Crystal & Symmetry & Case & lab value & Method & Remark & Result \\
\hline
Na$_2$WO$_4$ (sodium tungstate) & Fd$\bar{3}$m, #227 & - & highest zone-centre phonon = 925 cm⁻¹ (cubic spinel, powder, 300 K, Raman spectroscopy) & SevenNet-l3i5 (machine-learned potential) & without LO-TO splitting & top zone-centre optical mode 874 1/cm \\
HfZrO4 & Cmmm & +1.5% biaxial strain in the (001) plane, other dimensions held & - & SevenNet-l3i5 (machine-learned potential) & - & strain-induced change in total energy 7.434 meV per atom; mean in-plane stress σ$_∥$ (positive = tensile) 5.869 GPa \\
NbTaN2 & P-6m2 & - & - & MACE-MPA-0 (machine-learned potential) & - & arithmetic mean of the Voigt and Reuss shear moduli 174.5 GPa; E$_{Hill}$ 457.5 GPa; C$_{11}$ 672.0 GPa; C$_{12}$ 279.0 GPa; C$_{13}$ 233.7 GPa; C$_{33}$ 801.4 GPa \\
Sn3Si & P-4m2 & -1.5% biaxial strain in the (100) plane & - & PET-OMAD-S (machine-learned potential) & - & volume 30 Å^3/atom \\
PbZrSe3 & P4mm & - & - & DFT (PBE) & doubtful & orientationally averaged effective hole mass (harmonic average) 0.475 m₀ \\
Li4SrTe2Br2 & P4/mmm & - & - & DFT (r2SCAN) & - & volume 30 Å^3/atom \\
VW2NbS8 & Pmm2 & - & - & PBE+D3(BJ) & - & formation energy from the elements -1.0 eV per atom \\
Li$_2$AgSn & Fm$\bar{3}$m, #225 & - & volume = 17.68 Å³/atom (diffraction) & DFT (r2SCAN) & - & volume 17 Å^3/atom \\
ZnSn3O4 & P4mm & - & - & r2SCAN+rVV10 & - & calculated lowest direct band-gap energy E$_{dir}$ 1.916 eV \\
Al3P2As & P3m1 & - & - & DFT (PBEsol) & - & orientationally averaged effective hole mass (harmonic average) 0.304 m₀ \\
ordered CdS$_{0.5}$Se$_{0.5}$ & P3m1, #156 & +1% uniaxial strain along [0001] & - & revTPSS & - & strain-induced change in total energy 0.407 meV per atom; uniaxial stress (+ tensile, − compressive) 0.540 GPa \\
TiMoN & P3m1, #156 & - & - & PET-OMat-S (machine-learned potential) & - & formation energy from the elements -0.9 eV per atom \\
Mo$_3$P (trimolybdenum phosphide) & I$\bar{4}$2m, #121 & - & - & DFT (r2SCAN) & - & formation energy from the elements -0.4 eV per atom \\
In2Au2O3Se3 & C2 & - & - & HSE06@PBE & - & calculated lowest direct band-gap energy E$_{dir}$ 1.157 eV \\
AlN & F-43m & - & - & DFT (PBEsol) & - & relative energy vs. the wurtzite polymorph 22.43 meV per atom \\
Sb2SSeI2 & - & sheet, -1.5% biaxial strain in its plane & - & PBE+D3(BJ) & - & EA 4.3 eV \\
MgAg$_2$In & Fm$\bar{3}$m, #225 & on the lattice of MgAg2Cd & - & DFT (r2SCAN) & - & average nearest-neighbor distance 2.875 Å; mean In-site bond distance (CN = 8) 2.875 Å \\
CaCu2O4 & I41/a & -4.5% biaxial strain in the (001) plane & - & DFT (PBEsol) & - & volume 10 Å^3/atom \\
CdZnSc$_4$O$_8$ & F$\bar{4}$3m, #216 & +4.5% shear strain between [110] and [001] & - & hybrid DFT (HSE06) & - & calculated bandgap 4.6 eV \\
HfVN2 & P4/mmm & spins ferromagnetic & - & LAK & - & density of states within about 0.4 eV of the Fermi energy 0.353 states/eV per atom; electron spin polarization in an energy window around E$_F$ 51.67 %; largest atomic spin magnetic moment 1.994 Bohr magnetons \\
ordered Mg$_{0.5}$Zn$_{0.5}$Te & P$\bar{4}$m2, #115 & - & - & DFT (PBEsol) & - & D$_{calc}$ 4.696 g cm⁻³; average nearest-neighbor distance 2.676 Å; unit-cell parameter a 4.393 Å; cell length c 6.320 Å; mean Mg-site bond distance (CN = 4) 2.770 Å \\
ordered Ga$_{0.5}$Al$_{0.5}$As & R3m, #160 & -0.8% biaxial strain in the (0001) plane & - & DFT (PBEsol) & - & strain-induced change in total energy 1.560 meV per atom; mean in-plane stress σ$_∥$ (positive = tensile) -1.312 GPa \\
W6RhPt & P4/mmm & +1% biaxial strain in the (001) plane & - & DFT (r2SCAN) & - & calculated bandgap 0.0 eV \\
CsCl-type MnPd & - & - & MnPd (P4/mmm): ordered moment = 4.4 μB (for Mn, neutron diffraction) & DFT (PBEsol) & not the ground state & density of states within about 0.2 eV of the Fermi energy 0.585 states/eV per atom; electron spin polarization in an energy window around E$_F$ -55.24 %; largest atomic spin magnetic moment 3.871 Bohr magnetons \\